First-principles data

1. IrCoSi4 [R-3m, #166]: r²SCAN lattice parameter along the a axis 3.843 Å, length of lattice vector c 39.00 Å, ρ_calc 7.259 g/cm³, mean distance to the closest neighbouring atom 2.332 Å
2. CsRbNbCl4Br2 [I-4m2, #119], uniaxial strain ∥ [001]: +3%: r²SCAN lattice parameter along the a axis 7.309 Å, length of lattice vector c 10.68 Å, ρ_calc 3.568 g/cm³, mean distance to the closest neighbouring atom 2.730 Å, minimum distance from Cs to its nearest neighbors 3.655 Å, longest center-to-vertex distance in the Cs coordination polyhedron 3.720 Å
3. CsNa2SbSe4 [I-42m]: HSE lattice parameter along the a axis 7.688 Å, length of lattice vector c 9.300 Å, ρ_calc 3.725 g/cm³, mean distance to the closest neighbouring atom 2.745 Å, minimum distance from Se to its nearest neighbors 2.477 Å, longest center-to-vertex distance in the Se coordination polyhedron 2.477 Å
4. PbSn4S5 [I4]: GGA-PBEsol lattice parameter along the a axis 9.143 Å, length of lattice vector c 5.778 Å, ρ_calc 5.792 g/cm³, mean distance to the closest neighbouring atom 2.849 Å; vs experiment: PbSn4S5 (montesite): density 5.66 g/cm³ (natural, massive; species status uncertain)
5. Hf5Os4Co [P4/mmm, #123], -1.5% biaxial strain parallel to (001): GGA-PBEsol lattice parameter along the a axis 3.169 Å, length of lattice vector c 16.08 Å, ρ_calc 17.61 g/cm³, mean distance to the closest neighbouring atom 2.750 Å, minimum distance from Co to its nearest neighbors 2.709 Å, longest center-to-vertex distance in the Co coordination polyhedron 2.709 Å
6. Ba6NiAu [P-31c, #163]: r²SCAN lattice parameter along the a axis 7.894 Å, length of lattice vector c 15.12 Å, ρ_calc 4.393 g/cm³, mean distance to the closest neighbouring atom 3.139 Å, minimum distance from Ni to its nearest neighbors 3.118 Å, longest center-to-vertex distance in the Ni coordination polyhedron 3.118 Å
7. Ni3AgCuGa3 [Pmm2, #25], -0.75% biaxial strain parallel to (100): r²SCAN lattice parameter along the a axis 2.758 Å, b lattice parameter 7.307 Å, length of lattice vector c 5.125 Å, ρ_calc 8.947 g/cm³, mean distance to the closest neighbouring atom 2.449 Å, minimum distance from Ga to its nearest neighbors 2.428 Å
8. Ir3CuZn4 [Fmmm, #69]: r²SCAN lattice parameter along the a axis 5.985 Å, b lattice parameter 5.997 Å, length of lattice vector c 11.94 Å, ρ_calc 13.97 g/cm³, mean distance to the closest neighbouring atom 2.585 Å
9. BaCuPS4 [I-4], +3% biaxial strain in the (001) plane: HSE lattice parameter along the a axis 7.008 Å, length of lattice vector c 7.634 Å, ρ_calc 3.190 g/cm³, mean distance to the closest neighbouring atom 2.252 Å, minimum distance from S to its nearest neighbors 2.053 Å, longest center-to-vertex distance in the S coordination polyhedron 2.341 Å
10. CuBeSe2 [I-42d, #122], uniaxial strain ∥ [110]: +1%: r²SCAN lattice parameter along the a axis 5.389 Å, length of lattice vector c 10.34 Å, ρ_calc 5.099 g/cm³, mean distance to the closest neighbouring atom 2.268 Å, minimum distance from Cu to its nearest neighbors 2.373 Å, longest center-to-vertex distance in the Cu coordination polyhedron 2.376 Å
11. Rb2Cu2STe [Amm2, #38], uniaxial strain ∥ [010]: +1.5%: HSE lattice parameter along the a axis 5.192 Å, b lattice parameter 5.393 Å, length of lattice vector c 15.40 Å, ρ_calc 3.526 g/cm³, mean distance to the closest neighbouring atom 2.650 Å, minimum distance from Te to its nearest neighbors 2.454 Å
12. Ti3Ni3PtBi4 [Cm, #8]: r²SCAN lattice parameter along the a axis 8.635 Å, b lattice parameter 8.670 Å, length of lattice vector c 7.358 Å, ρ_calc 9.973 g/cm³, mean distance to the closest neighbouring atom 2.568 Å, β angle of the conventional unit cell 125.3 degrees
13. Sc2OsNi [P4/mmm, #123]: r²SCAN lattice parameter along the a axis 3.212 Å, length of lattice vector c 6.226 Å, ρ_calc 8.759 g/cm³, mean distance to the closest neighbouring atom 2.751 Å
14. MgTi2B6 [P6/mmm]: r²SCAN lattice parameter along the a axis 5.276 Å, length of lattice vector c 3.282 Å, ρ_calc 3.881 g/cm³, mean distance to the closest neighbouring atom 1.956 Å
15. D019 Mn3Ge, uniaxial strain ∥ [0001]: +0.75%: r²SCAN lattice parameter along the a axis 5.454 Å, length of lattice vector c 4.416 Å, ρ_calc 6.934 g/cm³, mean distance to the closest neighbouring atom 2.695 Å, minimum distance from Mn to its nearest neighbors 2.693 Å, longest center-to-vertex distance in the Mn coordination polyhedron 2.760 Å; vs experiment: unstrained Mn3Ge (D0_19, P63/mmc): a = 5.347 Å (composition Mn3.4Ge)
16. AgAlS2 [R-3m, #166]: HSE lattice parameter along the a axis 3.540 Å, length of lattice vector c 21.85 Å, ρ_calc 4.179 g/cm³, mean distance to the closest neighbouring atom 2.377 Å; vs experiment: AgAlS2 (chalcopyrite, I-42d): density 3.94 g/cm³
17. Sr2GaSiN [P21/m]: r²SCAN lattice parameter along the a axis 6.911 Å, b lattice parameter 4.034 Å, length of lattice vector c 8.766 Å, ρ_calc 4.115 g/cm³, mean distance to the closest neighbouring atom 2.284 Å, β angle of the conventional unit cell 108.6 degrees
18. cubic SrVO3 [Pm-3m, #221]: r²SCAN lattice parameter along the a axis 3.829 Å, ρ_calc 5.520 g/cm³, mean distance to the closest neighbouring atom 2.073 Å; vs experiment: a = 3.842 Å (cubic perovskite, powder X-ray diffraction)
19. TaPtSi [Pnma], +0.75% biaxial strain in the (001) plane: r²SCAN lattice parameter along the a axis 6.482 Å, b lattice parameter 3.830 Å, length of lattice vector c 7.344 Å, ρ_calc 14.72 g/cm³, mean distance to the closest neighbouring atom 2.468 Å, minimum distance from Pt to its nearest neighbors 2.379 Å; vs experiment: TaPtSi (Pnma): a = 6.406, b = 3.805, c = 7.38 Å (powder XRD, on the paper's own axes)
20. Y3C2 [R-3m, #166], +0.8% biaxial strain parallel to (11-20): r²SCAN lattice parameter along the a axis 3.651 Å, length of lattice vector c 28.43 Å, ρ_calc 4.437 g/cm³, mean distance to the closest neighbouring atom 2.436 Å, minimum distance from C to its nearest neighbors 2.386 Å, longest center-to-vertex distance in the C coordination polyhedron 2.656 Å
21. Ga3AlN2As2 [Pm]: r²SCAN lattice parameter along the a axis 5.988 Å, b lattice parameter 3.547 Å, length of lattice vector c 6.196 Å, ρ_calc 5.224 g/cm³, mean distance to the closest neighbouring atom 2.084 Å, β angle of the conventional unit cell 90.08 degrees
22. CsTlTaCl6 [P3m1, #156], -3% biaxial strain parallel to (0001): r²SCAN lattice parameter along the a axis 6.896 Å, length of lattice vector c 6.103 Å, ρ_calc 4.829 g/cm³, mean distance to the closest neighbouring atom 2.617 Å, minimum distance from Tl to its nearest neighbors 3.288 Å, longest center-to-vertex distance in the Tl coordination polyhedron 3.452 Å
23. Cs2Hg2Te3 [C2/m, #12]: HSE lattice parameter along the a axis 16.11 Å, b lattice parameter 4.778 Å, length of lattice vector c 9.821 Å, ρ_calc 5.727 g/cm³, mean distance to the closest neighbouring atom 3.088 Å, β angle of the conventional unit cell 126.3 degrees
24. Sc2ZrPd [P4/mmm, #123], +0.5% biaxial strain parallel to (001): r²SCAN lattice parameter along the a axis 3.337 Å, length of lattice vector c 7.505 Å, ρ_calc 5.714 g/cm³, mean distance to the closest neighbouring atom 2.936 Å, minimum distance from Zr to its nearest neighbors 3.196 Å, longest center-to-vertex distance in the Zr coordination polyhedron 3.337 Å
25. TiSSe [I212121, #24], uniaxial strain ∥ [010]: -1%: GGA-PBEsol lattice parameter along the a axis 5.470 Å, b lattice parameter 5.449 Å, length of lattice vector c 10.20 Å, ρ_calc 3.471 g/cm³, mean distance to the closest neighbouring atom 2.303 Å, minimum distance from Ti to its nearest neighbors 2.262 Å
26. Rb2CsNbO4 [I-42m]: GGA-PBEsol lattice parameter along the a axis 6.149 Å, length of lattice vector c 10.35 Å, ρ_calc 3.910 g/cm³, mean distance to the closest neighbouring atom 2.222 Å, minimum distance from Cs to its nearest neighbors 3.007 Å, longest center-to-vertex distance in the Cs coordination polyhedron 3.007 Å
27. TaVNi6 [Pmm2, #25], +3.6% biaxial strain parallel to (010): r²SCAN lattice parameter along the a axis 4.289 Å, b lattice parameter 4.898 Å, length of lattice vector c 4.586 Å, ρ_calc 10.07 g/cm³, mean distance to the closest neighbouring atom 2.425 Å, minimum distance from Ni to its nearest neighbors 2.397 Å
28. TaNb2WSe8 [Imm2, #44]: r²SCAN+rVV10 lattice parameter along the a axis 3.426 Å, b lattice parameter 25.57 Å, length of lattice vector c 5.942 Å, ρ_calc 7.545 g/cm³, mean distance to the closest neighbouring atom 2.575 Å
29. face-centered cubic Rh: r²SCAN lattice parameter along the a axis 3.800 Å, ρ_calc 12.46 g/cm³, mean distance to the closest neighbouring atom 2.687 Å, minimum distance from Rh to its nearest neighbors 2.687 Å, longest center-to-vertex distance in the Rh coordination polyhedron 2.687 Å; vs experiment: a = 3.804 Å (cF4), density 12.4 g/cm³ (cubic)
30. Hf3Zr3NiSb2 [P-62m, #189]: r²SCAN lattice parameter along the a axis 7.708 Å, length of lattice vector c 3.661 Å, ρ_calc 9.796 g/cm³, mean distance to the closest neighbouring atom 2.805 Å
31. In2Ge2O7 [Fd-3m, #227]: HSE lattice parameter along the a axis 9.725 Å, ρ_calc 7.033 g/cm³, mean distance to the closest neighbouring atom 1.942 Å, minimum distance from Ge to its nearest neighbors 1.881 Å, longest center-to-vertex distance in the Ge coordination polyhedron 1.881 Å
32. Ba2RuFeO6 [Fm-3m, #225]: r²SCAN lattice parameter along the a axis 8.035 Å, ρ_calc 6.755 g/cm³, mean distance to the closest neighbouring atom 2.158 Å, minimum distance from Ba to its nearest neighbors 2.841 Å, longest center-to-vertex distance in the Ba coordination polyhedron 2.841 Å